r2SCAN meta-GGA gives Nb3Ru (space group Cmcm, No. 63) a formation energy per atom of -0.2 eV atom⁻¹.

PET-MAD-S 1.6 (machine-learned potential) gives Y3ZnN (space group Pm-3m) a volume per atom of 22 Å3/atom.

DFT-LDA predicts that SnSi2Ge2C (space group Pm, No. 6) (1 + 1 superlattice) (remark: doubtful: it includes the strain energy of another functional's geometry) has a formation energy per atom of 0.4 eV atom⁻¹.

MACE-MPA-0 (machine-learned potential) gives Ni6CuAu (space group P2/c) (2 + 2 superlattice) a formation energy per atom of 0.1 eV atom⁻¹.

r2SCAN meta-GGA gives Rb2MnBr2Cl2 (space group Cmm2, No. 35) (2 + 2 superlattice) (remark: not the ground state) a polycrystalline shear wave velocity of 1.624 km s⁻¹ and a Debye temperature from elastic wave velocities of 170.1 K.

DFT (PBEsol) gives ordered ZnSe0.25Te0.75 (space group R3m, No. 160) a C33 of 99.04 GPa, a C44 of 21.74 GPa, a highest zone-center phonon frequency of the computed cell of 219.8 cm-1, a median photon energy of the optical transitions of 4.444 eV, an isotropic Poisson ratio (VRH) of 0.298 and a vL (polycrystal) of 3.905 km s⁻¹.

In the lab, VB (Cmcm) shows a band gap of 0 eV (metallic, no gap). WC predicts that VB (space group Pnma) has a computed Eg of 0.0 eV.

r2SCAN meta-GGA gives HfFeZn4 (space group F-43m, No. 216) an electron effective mass of 3.63 m0.

r2SCAN meta-GGA predicts that Rb2CuAuC4 (space group P4/mmm, No. 123) (1 + 1 superlattice) has a median photon energy of the optical transitions of 4.867 eV.

DFT (PBEsol) predicts that Hf4Co2NiPd (space group Pmm2) (1 + 1 superlattice) has a volume per atom of 16 Å3/atom.

DFT (PBEsol) predicts that AgCuCdSnSe2S2 (space group C2) (1 + 1 superlattice) has a volume per atom of 24 Å3/atom.

SevenNet-0+D3(BJ) (machine-learned potential) gives Li2Nb2FeRuPb2 (space group P-4m2, No. 115) (1 + 1 superlattice) a volume per atom of 15 Å3/atom.

r2SCAN-L predicts that TaSe2 (space group R-3m) has an electronic density of states near the Fermi level (within about 0.4 eV) of 0.492 states/eV per atom.

HSE06 hybrid DFT predicts that SrY2S4 (space group P2/m, No. 10) has a volume per atom of 27 Å3/atom.

r2SCAN meta-GGA gives ordered AgAl0.5In0.5Se2 (space group Pm, No. 6) (1 + 1 superlattice) a volume per atom of 27 Å3/atom.

rev-vdW-DF2 predicts that SrPt2Ge (space group R-3m, No. 166) has an electronic density of states near the Fermi level (within about 0.4 eV) of 0.438 states/eV per atom.

Measurements on KAuCl4 (P21/c) find a formation enthalpy of -609 kJ/mol (isoperibol solution calorimetry). AM05 gives potassium gold(III) chloride (space group C2/c, No. 15) (remark: doubtful: it includes the strain energy of another functional's geometry) a formation energy per atom of -0.9 eV atom⁻¹.

OFR2 predicts that Sr2RuNbO6 (space group Fm-3m, No. 225) has a net spin moment of 0.1 μ_B/atom.

In experiments on CrB2 (P6/mmm), the ordered moment is 0.5 μB (for Cr, in a cycloidal order, by neutron scattering, on a very thin sample). BEEF-vdW predicts that AlB2-type chromium diboride has an electronic density of states near the Fermi level (within about 0.4 eV) of 0.680 states/eV per atom, a spin polarization around the Fermi energy of 42.70 % and a highest spin magnetic moment among all atomic sites of 1.222 μ_B.

WC gives Y4PdPtAl2 (space group Pmm2, No. 25) (1 + 1 superlattice) an electronic density of states near the Fermi level (within about 0.4 eV) of 0.952 states/eV per atom.

DFT (PBEsol) predicts that TiSnS4 (space group Imma, No. 74) (1 + 1 superlattice) has a volume per atom of 21 Å3/atom.

MS2 predicts that BaLiCuO2 (space group P-4m2, No. 115) (2 + 2 superlattice) has a computed Eg of 2.2 eV.

As measured, AlAs (F-43m) has a volume of 22.67 Å³/atom (diffraction). HSE06 hybrid DFT gives B8 aluminium arsenide a volume per atom of 18 Å3/atom.

OFR2 predicts that Cu5Au5Sn2 (space group P2, No. 3) (1 + 1 superlattice) (remark: doubtful: it includes the strain energy of another functional's geometry) has a formation energy per atom of 0.0 eV atom⁻¹.